{"compound": "Ca2Ni3GaSi4", "space_group": "#115", "method": "r2SCAN meta-GGA", "magnitude of CQ(Ga) [MHz]": 12.7, "highest NQR transition frequency for Ga [MHz]": 6.36}
{"compound": "hashemite (BaCrO4)", "method": "r2SCAN meta-GGA", "magnitude of CQ(Cr) [MHz]": 5.59, "highest NQR transition frequency for Cr [MHz]": 2.81, "expt.": "quadrupole coupling = 4.9 MHz (for Cr, for ⁵³Cr, at room temperature, by nuclear magnetic resonance, on a powder)"}